Calculated properties

With vdW-DF3-opt2, we obtain for the (010) PdAu$_{2}$Sn$_{4}$ surface [No. 12] (4.2 Å thick) a density of states N(E) averaged over approximately E$_{F}$ ± 0.2 eV of 0.573 states/eV per atom. Calculations on the (010) surface of MgCd3SSe3 [Cm] (10.6 Å film) with HSEsol yield an IP of 6.51 eV. With optB88-vdW, we obtain for the (11-20) MgScAu$_{2}$Si$_{2}$ surface [No. 187] (4.2 Å thick) a work function φ of 4.52 eV. Calculations on La3Pd2CuIn3 [P-62m] with SG4 yield a density of states N(E) averaged over approximately E$_{F}$ ± 0.2 eV of 0.666 states/eV per atom. Calculations on the (11-20) KRhSe$_{2}$ surface [No. 160] (9.6 Å thick) with r²SCAN+D3(BJ) yield a specific surface energy of 0.89 J m⁻². With HSE06 hybrid DFT, we obtain for MgSO$_{4}$ [No. 141] a mean atomic volume of 10.3 A^3/atom. Experimentally, MgSO4 (Pnma) has a volume of 11.30 Å³/atom (4 K, diffraction). Calculations on Fe$_{5}$B$_{2}$ [No. 65] with DFT (PBEsol) yield a lowest zone-center optical phonon frequency (negative if imaginary) of 162.1 1/cm. Calculations on Hf substituting for Zr in YZrN2 [R-3m] (1 in 7) with HSE06 hybrid DFT yield a substitutional energy of 0.02 eV.